Calculated properties

Calculations on ferroelectric LiNbO₃ (initial space group R3c) with DFT-r2SCAN yield a computed smallest direct gap of 3.988 eV. As measured, LiNbO3 (R3c) has a smallest direct gap of 4.12 eV (optical absorption).
Calculations on monoclinic Hf₆TaNbC₈ (C2/m, No. 12) (-3% (001) biaxial strain) with SevenNet-0 (machine-learned potential) yield a volume of 11.8 Å³/atom.
With optB88-vdW, we obtain for monoclinic MoAs₂ (C2/m, No. 12) (initial space group C2/m) a density of states within about 0.2 eV of the Fermi level of 0.351 states/eV per atom.
Calculations on rhombohedral In₃AlO₆ (R3, No. 146) ((0001) biaxial strain, ε∥ = +2.4%, ε⊥ = 0) with DFT-PBE (remark: doubtful) yield a hole mass (harmonic mean over directions) of 1.867 m_e and an energy relative to the unstrained cell of 16.88 meV/atom.